Simulation summary

Within r2SCAN, a (100) slab of LiZnPO₄ (lithium zinc phosphate) (I-4) (11.8 Å thick) is found to have an EA of 3.48 eV.

Within MEAM (force field), Co1 Ni4 (C2/m) is found to have a minimum optical phonon frequency ω_min at the Γ point (imaginary modes negative) of 176.6 cm^-1.

Within PBEsol, neutral V(Ni) (next to 8 Fe and 4 Mn) in Fe7 Mn5 Ni2 Pd2 (Pm) (32-atom simulation cell, with respect to the elemental phases) (remark: doubtful) is found to have a defect formation energy of 3.23 eV.

Within LDA, the (110) Fe1 Ti4 Zn1 surface (P4/mmm) (6.2 Å thick) is found to have a density of states N(E) averaged over approximately E_F ± 0.2 eV of 1.369 states/eV per atom, a spin polarisation of the electronic states near the Fermi level of 8.13 % and a maximum spin magnetic moment on a single atom of 0.219 μB.

Within PBEsol+DMFT, neutral V(Se) in Cr5 Se2 Te6 (C2/m) (26 atoms per supercell) is found to have a largest paramagnetic-state d-shell local moment at long times of 3.727 μB and a maximum equal-time d-shell moment of 3.894 μB.

Within r²SCAN+rVV10, V substituting for Bi in rhombohedral BiAlO3 (R3c) (1 in 8) is found to have a total spin moment m_s of the cell of 2 μB and a maximum spin magnetic moment on a single atom of 1.690 μB.

Within HSE06, Be(Zn) in wurtzite zinc telluride (1/18 substitution) is found to have a computed largest gap near E_F of 2.438 eV and a computed energy separation between the highest filled and lowest empty states of 2.438 eV. When ZnTe (P63mc) is measured, the band gap is 2.3 eV (nanostructure, micro-photoluminescence of single nanowires at room temperature).

Li(Al) in Al1 Pt3 (I4/mcm) (dopant: Li, 12.5%) was studied in r2SCAN, where its lattice parameter along the a axis equals 5.492 Å, its c-axis length equals 7.777 Å, its avg. dopant–NN distance (12 neighbors) equals 2.758 Å and its relative variation of the volume per atom equals -0.629 %.

Ba2BiTaO6 (C2/m) was studied in HISS, where its computed largest gap near E_F equals 4.043 eV and its computed energy separation between the highest filled and lowest empty states equals 4.043 eV. When Ba2BiTaO6 (R-3) is measured, the band gap is 3.2 eV (film, 40 nm, optical absorption).

the (010) Hg3 S1 Te2 surface (Imm2) (13.4 Å thick) was studied in r²SCAN+rVV10 (remark: doubtful: it includes the strain energy of another functional's geometry), where its specific surface energy equals 0.24 J/m^2.

Within HSE06, a neutral S vacancy (site 3 of 3) in Ca6S5 (C2/m) (33-atom cell) is found to have a computed largest gap near E_F of 1.944 eV and a computed energy separation between the highest filled and lowest empty states of 0.697 eV.

Ba5 O4 (I4/m) was studied in PBEsol (remark: without LO-TO splitting), where its maximum zone-center phonon frequency (no LO-TO splitting) equals 286 cm^-1.

Ag1 O42 Ti14 Zn13 (R3) was studied in r2SCAN, where its maximum spin magnetic moment on a single atom equals 0.423 μB.

A two-dimensional (2D) nanosheet of Ca1 Cl2 O2 Pb2 (C2/m) (1 ML) was studied in HSE06 (remark: doubtful: it includes the strain energy of another functional's geometry), where its heat of formation equals -1.75 eV per atom.

Within BEEF-vdW, Cr1 Pd6 Zn1 (Pmmm) is found to have a density of states N(E) averaged over approximately E_F ± 0.4 eV of 0.951 states/eV per atom and a maximum spin magnetic moment on a single atom of 2.944 μB.

Ni(Cu) (site 1 of 2) in tetragonal Cu₃AsS₄ (1/15 substitution) was studied in PBEsol, where its substitution energy equals 0.00 eV.

Within r²SCAN50, Ag(Nb) in fergusonite lanthanum niobate (C2/c) (1/4 substitution) (remark: doubtful) is found to have a computed largest gap near E_F of 5.548 eV. When undoped LaNbO4 (monoclinic fergusonite, C2/c) is measured, the band gap is 4.35 eV (powder, UV-vis diffuse reflectance).

In(Ag) in Ag1 Cu6 (I4/mmm) (1/5 substitution) was studied in SevenNet-0 (machine-learned potential), where its substitution energy equals -0.05 eV.

A film with its surfaces parallel to the (001) planes of Mo2 Pd3 (film thickness ~10 Å, {100}-oriented with respect to the parent cubic axes, Pt in place of the outermost Pd) was studied in LDA, where its computed E_g equals 0.00 eV.

Neutral V(Ta) (site 3 of 3) in Hf1 N6 Ta3 (P2₁/m) (40-atom simulation cell, with respect to the elemental phases) was studied in PET-OMat-S (machine-learned potential), where its defect formation energy equals 6.06 eV.

As1 Cs4 Mg1 P1 (R3m) was studied in PET-OMAD-S+D3(BJ) (machine-learned potential), where its bulk modulus equals 14 GPa.

Se(I) (next to 2 I) in Cl8 I3 Sb1 (P-1) (dopant: Se, 16.7%) was studied in LDA, where its total spin moment m_s of the cell equals 0.990 μB and its maximum spin magnetic moment on a single atom equals 0.160 μB.

Within PBEsol, a film with its surfaces parallel to the (100) planes of Co2 Ga2 Sr1 (film thickness ~10 Å) is found to have a net magnetic moment μ of 0.12 Bohr magnetons per atom.

the (110) Ag1 Ru1 Sc1 Y1 surface (P4mm) (11.7 Å thick) was studied in HSE06, where its electron work function equals 3.59 eV.

A neutral Pd vacancy (next to 3 Mg, 6 Pd, 4 Sc and 1 Sn) in MgSc2Pd4Sn (R-3m) (32-atom cell, from the pure elements) was studied in r²SCAN+SOC (remark: doubtful: it includes the strain energy of another functional's geometry), where its defect formation energy equals 1.63 eV.

Hg1 Pd1 (P2₁3) was studied in r²SCAN+D3(BJ)-ATM+SOC, where its density of states N(E) averaged over approximately E_F ± 0.2 eV equals 0.385 states/eV per atom.

Within LDA, a two-dimensional (2D) nanosheet of As1 Cu1 F5 (C2/c) (2L) (remark: not the ground state; doubtful: the k-points may have missed a band edge, or a crossing of bands) is found to have a VBM depth below vacuum of 8.18 eV.

Cu1 Ga1 La1 (P-62m) was studied in PET-OMAD-S (machine-learned potential), where its bulk modulus equals 75 GPa.

Ba(Gd) (site 2 of 3) in Gd3 O3 Sb1 (C2/m) (dopant: Ba, 8.33%) was studied in HSE03 (remark: not the ground state), where its maximum spin magnetic moment on a single atom equals 6.929 μB.

ζ-Fe2N-type ditungsten carbide was studied in r2SCAN, where its density of states N(E) averaged over approximately E_F ± 0.4 eV equals 0.465 states/eV per atom.

Neutral Pt(Mn) in Cu5 Mn1 Pt2 (Pbam) (32-atom simulation cell, with respect to the elemental phases) was studied in r²SCAN+rVV10 (remark: doubtful: it includes the strain energy of another functional's geometry), where its defect formation energy equals 0.79 eV.

C(N) in N1 Zr6 (C2/m) (1/4 substitution) was studied in r2SCAN, where its lattice parameter along the a axis equals 5.693 Å, its length of lattice vector b equals 9.864 Å, its c-axis length equals 5.199 Å, its avg. dopant–NN distance (6 neighbors) equals 2.279 Å and its relative variation of the volume per atom equals 0.696 %.